Calculated properties

formula	symmetry	case	theory	remark	magnetization M [μ_B/atom]	expt.
CoNi	C2/m	-	HSE06	-	1.39	Co0.5Ni0.5 (alloy, fcc, Fm-3m): saturation moment per atom = 1.173 μB (298 K)
Cu<sub>2</sub>CrGeSe<sub>4</sub>	I-42m	biaxially strained by +1.5% in the (001) plane	PBEsol	-	0.49	-
Fe<sub>5</sub>CoRh<sub>2</sub>	I4/mmm	biaxially strained by -2.25% in the (001) plane	LDA	-	2.09	-
TiVSn<sub>2</sub>S<sub>8</sub>	P-3m1	-	MS0	-	0.08	-
FeIr<sub>2</sub>Rh	I-4m2	-	r2SCAN	-	0.91	-
CoPtNi<sub>4</sub>	C2/m	-	OFR2	-	0.81	-
MnAuAg	I4mm	-	LDA	-	1.32	-
Cu2MnGaSe4	I-42m	-	v2-sregTM	-	0.50	-
Ti3Co4	I4/mmm	-	PBEsol+SOC	-	0.71	-
AgRuNi<sub>2</sub>C	P4/mmm	using the MgRuNi<sub>2</sub>C cell parameters	LAK	doubtful	0.13	-
SrBiFeNbO<sub>6</sub>	R3	biaxially strained by -1.5% in the (0001) plane	r2SCAN	-	0.40	-
La2NiVO6	R-3	-	PBEsol	not the ground state	0.25	-
L12-ordered Fe<sub>3</sub>Pt	-	120° spin configuration	PBEsol	-	0.00	Fe0.75Pt0.25 (Pm-3m): saturation moment per atom = 2.15 μB
cobalt dichloride (CoCl<sub>2</sub>)	Fm-3m	-	optB88-vdW	not the ground state	1.00	-
Pu<sub>3</sub>Al	P4mm	-	r²SCAN-L	-	0.00	-
CrCo<sub>4</sub>Ga<sub>3</sub>	P4/mmm	under 8 GPa	HISS	-	0.80	CoCr0.25Ga0.75 (alloy) at ambient pressure: saturation moment per atom = 0.35 μB (0 K, quenched, bulk magnetic measurements)